Calculated properties

We ran GAM on a (11-20) film of Ge4C (about 7 Å thick ({110} on the underlying cubic axes), with Sn for the outermost Ge) (remark: doubtful) and found that its density of electronic states g(E) within roughly 0.2 eV on either side of the Fermi level is 0.340 states/eV per atom. We ran DFT (LDA) on Mo3 V3 W2 [Immm] and found that its density of electronic states g(E) within roughly 0.2 eV on either side of the Fermi level is 0.544 states/eV per atom. We ran DFT (r2SCAN) on the (11-20) facet of Hf1 O1 Zr1 [P3m1] (film thickness 8.1 Å) and found that its surface energy is 2.04 J/m². We ran DFT (r2SCAN) on Ag_Mg in In6 Mg1 Zr1 [P4/mmm] (1 of 4 replaced) and found that its unit-cell parameter a is 6.461 angstrom, its c-axis lattice parameter is 4.396 angstrom, its mean distance between the dopant and its 12 nearest neighbours is 3.159 angstrom and its relative variation of the volume per atom is -0.258 %. We ran DFT (PBEsol) on Co3Ni [Pm-3m] and found that its density of electronic states g(E) within roughly 0.2 eV on either side of the Fermi level is 1.083 states/eV per atom, its spin polarization around the Fermi energy is -71.44 % and its maximum site-projected spin moment is 1.691 μ_B. We ran DFT (r2SCAN) on Co_Ti (site 3 of 3) in O8 Ti4 V1 [C2/m] (1 of 8 replaced) and found that its unit-cell parameter a is 9.988 angstrom, its lattice constant b is 5.858 angstrom, its c-axis lattice parameter is 5.748 angstrom, its mean distance between the dopant and its 6 nearest neighbours is 2.067 angstrom and its relative variation of the volume per atom is -0.859 %. We ran r2SCAN+SOC on Sn_Ta (site 2 of 2) in C4 Hf1 Nb1 Ta2 [Pmm2] (1 of 8 replaced) (remark: doubtful: it includes the strain energy of another functional's geometry) and found that its energy of substitution is 5.45 eV. When C4 Nb1 Sc1 Zr2 [Imma] is calculated with DFT (PBEsol), the density of electronic states g(E) within roughly 0.4 eV on either side of the Fermi level is 0.186 states/eV per atom. We ran hybrid DFT (HSE06) on a (001) film of MgScNi (about 8 Å thick (on the ordered crystal's own axes), with Zn for the outermost Mg) and found that its calculated VBM–CBM gap is 0.00 eV. We ran DFT (PBEsol) on SrMg5O6 [C2/m] and found that its hole eff. mass (directional harmonic avg.) is 0.879 mₑ. When the (1 1 0) facet of Co1 Ge4 Pt2 [C2/m] (film thickness 9.5 Å) is calculated with DFT (PBEsol), the surface energy is 1.29 J/m². We ran DFT (PBEsol) on O2 S1 W1 [Cmmm] and found that its density of electronic states g(E) within roughly 0.4 eV on either side of the Fermi level is 0.286 states/eV per atom. We ran DFT (r2SCAN) on the (1 0 0) facet of Au2 Mg3 Zn2 [Cmmm] (film thickness 10.1 Å) and found that its surface energy is 1.03 J/m². When the (110) surface of Ce2Si7 [Cmmm] (17.1 Å film) is calculated with DFT (r2SCAN), the E_vac − EF is 4.31 eV. We ran DFT (r2SCAN) on the (0 0 1) facet of Al1 Ru6 Ti5 [Immm] (film thickness 19.3 Å) and found that its density of electronic states g(E) within roughly 0.2 eV on either side of the Fermi level is 0.369 states/eV per atom. We ran BEEF-vdW on Ca1 Ni2 O6 Ru1 [R3] (remark: doubtful) and found that its density of electronic states g(E) within roughly 0.4 eV on either side of the Fermi level is 0.515 states/eV per atom, its spin polarization around the Fermi energy is 33.60 % and its maximum site-projected spin moment is 1.564 μ_B. When Ag_Pd in Ga1 Mn1 Pd2 [P4/mmm] (1 of 16 replaced) is calculated with DFT (PBEsol), the density of electronic states g(E) within roughly 0.4 eV on either side of the Fermi level is 0.538 states/eV per atom, the spin polarization around the Fermi energy is -59.16 %, the total magnetic moment per cell is 33.09 μ_B and the maximum site-projected spin moment is 3.818 μ_B. When Cl1 Cs2 Cu1 I5 Mn1 [Fmm2] is calculated with DFT (PBEsol), the atomic volume is 35.7 Å^3/atom. When Co_Ru in Ag1 F6 Ru1 [P-31c] (1 of 6 replaced) is calculated with DFT (r2SCAN), the unit-cell parameter a is 5.144 angstrom, the c-axis lattice parameter is 9.891 angstrom, the mean distance between the dopant and its 6 nearest neighbours is 1.792 angstrom and the relative variation of the volume per atom is -3.579 %. We ran DFT (PBEsol) on the (11-20) facet of Ca2 Cl1 N1 [P6_3/mmc] (film thickness 7.2 Å) and found that its electron affinity (EA) is 1.66 eV. We ran LAK on Ag1 Ba1 Bi1 [P-6m2] and found that its density of electronic states g(E) within roughly 0.4 eV on either side of the Fermi level is 0.137 states/eV per atom. When W_Ta in Cu1 Ga1 Ta4 [P4/mcc] (1 of 16 replaced) is calculated with hybrid DFT (HSE06), the energy of substitution is 0.72 eV. When a 2D sheet of Bi1 Cl1 Te1 [P6_3mc] (1L) is calculated with HSE06@PBE, the calculated VBM–CBM gap is 2.42 eV. In the lab, Bi1 Cl1 Te1 (P63mc) shows a band gap of 0.77 eV (an absorption edge that doping may raise slightly, at 5 K, by infrared transmission, on thin flakes). We ran r2SCAN+rVV10 on the (1 1 1) facet of Cs2 I6 Po1 [Fm-3m] (film thickness 6.8 Å) and found that its electron affinity (EA) is 3.94 eV. When the (1 0 0) facet of Al8 W3 [C2/m] (film thickness 4.5 Å) is calculated with HSE03 (remark: doubtful: it includes the strain energy of another functional's geometry), the surface energy is 2.27 J/m². We ran SOGGA11 on Br_Se (4-fold site) in Ba1 Cu1 Sc1 Se3 [Cmcm] (1 of 18 replaced) and found that its energy of substitution is 1.17 eV. When Bi3 Cu1 Hf2 [P-4m2] is calculated with vdW-DF, the density of electronic states g(E) within roughly 0.4 eV on either side of the Fermi level is 0.567 states/eV per atom. When a sheet of AlOCl [Pca21] (1 layer) is calculated with r2SCAN+rVV10, the electron effective mass m* is 0.51 mₑ. When Lu_Sn in alpha-SnO [P4/nmm] (1 of 16 replaced) is calculated with DFT (PBEsol) (remark: doubtful: it includes the strain energy of another functional's geometry), the energy of substitution is -3.16 eV. We ran PET-MAD-S 1.6 (machine-learned potential) on C2 Mg1 [P4_2/mnm] and found that its atomic volume is 12.9 Å^3/atom. We ran r2SCAN+rVV10 on neutral N_i in Ag1 Co4 Hf1 [F-43m] (24-atom supercell) and found that its density of electronic states g(E) within roughly 0.4 eV on either side of the Fermi level is 0.811 states/eV per atom, its spin polarization around the Fermi energy is -52.58 %, its total magnetic moment per cell is 21.35 μ_B and its maximum site-projected spin moment is 1.797 μ_B. When CsScCdCl6 [P312] is calculated with DFT (r2SCAN) (remark: doubtful), the hole eff. mass (directional harmonic avg.) is 6.643 mₑ.